## AlGaSb2 (P3m1)
DFT (PBEsol) results
remark: doubtful: the gap is so narrow that the bands may be inverted
hole effective mass mh* harmonically averaged over directions: 0.085 mₑ

## AlInSc2N4 (R-3m)
SCAN results
hole effective mass mh* harmonically averaged over directions: 0.665 mₑ

## Hf2ZrSn3N8 (P1)
DFT (PBEsol) results
remark: doubtful
hole effective mass mh* harmonically averaged over directions: 2.949 mₑ

## rutile GeO2 (P42/mnm), +1% biaxial strain in the (001) plane, other dimensions held
PBE+D3(BJ)-ATM results
hole effective mass mh* harmonically averaged over directions: 1.352 mₑ
strain energy: 2.481 meV/atom
average of the two in-plane principal stresses (tension taken as positive): 4.012 GPa

## LaGe2SbTe5 (P3m1)
rev-vdW-DF2 results
hole effective mass mh* harmonically averaged over directions: 0.232 mₑ

## wurtzite zinc sulphide, (10-10) in-plane biaxial strain of +0.75%
SCAN results
hole effective mass mh* harmonically averaged over directions: 0.514 mₑ
strain energy: 0.804 meV/atom
average of the two in-plane principal stresses (tension taken as positive): 1.140 GPa
experiment: unstrained ZnS (P63mc): hole mass 0.49 m_e (in the basal plane, top)

## Sn3ZnO4 (I4mm), uniaxial [001] strain of +2%, laterally clamped
r²SCAN+D3(BJ) results
hole effective mass mh* harmonically averaged over directions: 1.008 mₑ
strain energy: 0.714 meV/atom
uniaxial stress (+ tensile, − compressive): 0.654 GPa

## GeHf2N4 (P2_1/m)
DFT (PBE) results
remark: doubtful
hole effective mass mh* harmonically averaged over directions: 1.293 mₑ

## cubic perovskite strontium hafnate, at 6 gigapascals
DFT-LDA results
remark: doubtful
hole effective mass mh* harmonically averaged over directions: 1.250 mₑ

## NbScSr2O6 (P4/mmm)
DFT (PBEsol) results
remark: doubtful
hole effective mass mh* harmonically averaged over directions: 1.428 mₑ

## Zn3Mg3S5Se (P3m1), -2.25% strain applied along the [11-20] axis
r2SCAN meta-GGA results
hole effective mass mh* harmonically averaged over directions: 0.476 mₑ
strain energy: 2.740 meV/atom
uniaxial stress (+ tensile, − compressive): -1.783 GPa

## Ti2PbSrO6 (P4/mmm), (001) in-plane biaxial strain of -2%
vdW-DF-cx results
remark: doubtful
hole effective mass mh* harmonically averaged over directions: 1.380 mₑ

## AlNbO4 (P-4m2)
AM05 results
remark: doubtful
hole effective mass mh* harmonically averaged over directions: 1.026 mₑ

## ScLuLa2O6 (P-6m2)
DFT-LDA results
hole effective mass mh* harmonically averaged over directions: 2.241 mₑ

## α-magnesium hydride, at 4 gigapascals
PBE+D4 results
hole effective mass mh* harmonically averaged over directions: 0.959 mₑ

## CdZn3S3Se (Cm), +1.6% biaxial strain in the (001) plane, other dimensions held
DFT-LDA results
hole effective mass mh* harmonically averaged over directions: 0.297 mₑ
strain energy: 5.902 meV/atom
average of the two in-plane principal stresses (tension taken as positive): 2.769 GPa